Calculated properties

crystal & space group & lab value & method & K$_{0}$ [GPa] \\
\hline
SrNi2 & C2/m & - & r2SCAN & 68 \\
Y$_{3}$GaC & Pm-3m & - & r2SCAN & 84 \\
CaBiRuO$_{6}$ & P-31c & - & r2SCAN & 100 \\
Rh3IrGa4 & P4/mmm & - & r2SCAN & 219 \\
C$_{4}$H$_{12}$F$_{3}$FeN$_{2}$O$_{4}$S & P-1 & - & r2SCAN+rVV10 & 30 \\
La$_{2}$AsP & P4/mmm & - & r2SCAN+rVV10 & 75 \\
MgAs$_{2}$Se$_{4}$ & C2/m & - & r2SCAN & 30 \\
KZr(HPO$_{4}$)(PO$_{4}$) & P2/c & - & r2SCAN & 49 \\
LiUO$_{2}$(PO$_{4}$)·4H$_{2}$O & P4/n & - & r2SCAN+rVV10 & 35 \\
La$_{2}$MoO$_{5}$ & I4/m & - & r2SCAN+U & 136 \\
SrSbTeO$_{6}$ & P-31c & - & r2SCAN & 92 \\
CoRhAs2 & P21/m & - & r2SCAN & 163 \\
Ca2Ni5B4 & C2/m & - & r2SCAN & 139 \\
NiTiO$_{3}$ & P1 & - & r2SCAN+U & 200 \\
Ba$_{3}$SrPt$_{2}$O$_{9}$ & P-3m1 & - & r2SCAN & 119 \\
Y$_{3}$Ni$_{4}$In$_{2}$ & C2/m & - & r2SCAN & 93 \\
Ti$_{4}$VRu$_{3}$ & Pmmm & - & r2SCAN & 196 \\
CaLaNi$_{2}$Pt$_{6}$B$_{2}$ & Cmmm & - & r2SCAN & 171 \\
Mg2In5 & P4/mbm & - & r2SCAN & 45 \\
NiAs-type MnAs & - & bulk modulus 28.8 GPa (single crystal, Reuss value from compliances measured by Dörfler and Bärner) & r2SCAN & 70 \\
TaNbRu$_{2}$ & P4/mmm & - & r2SCAN & 249 \\
Ca$_{3}$Ga$_{2}$ & C2/c & - & r2SCAN & 36 \\
Sr$_{2}$Rh$_{12}$Ge$_{7}$ & P-6 & - & r2SCAN & 168 \\
SrAuBi & P6$_{3}$mc & - & r2SCAN+rVV10 & 46 \\
Sc2RuIr3Si4 & P-4m2 & - & r2SCAN & 196 \\
RuPtAg & P4/nmm & - & r2SCAN & 204 \\
Ca$_{3}$Pt$_{3}$Al$_{8}$ & C2/m & - & r2SCAN & 94 \\
LaMg$_{2}$Ga$_{2}$ & I4/mmm & - & r2SCAN & 59 \\
Sc$_{4}$Ni$_{2}$CuAg & R-3m & - & r2SCAN & 104 \\
Ba4Pt3 & I-43d & - & r2SCAN & 36 \\
Mn3Co2 & R-3m & - & r2SCAN & 123 \\
Li$_{6}$Zr$_{2}$O$_{7}$ & C2/c & - & r2SCAN & 117 \\